- cubic Ba2ZnWO6 in Fm-3m, no. 225: RPBE cell volume per atom 14.2 A^3/atom; vs experimental value: volume = 13.37 Å³/atom (diffraction)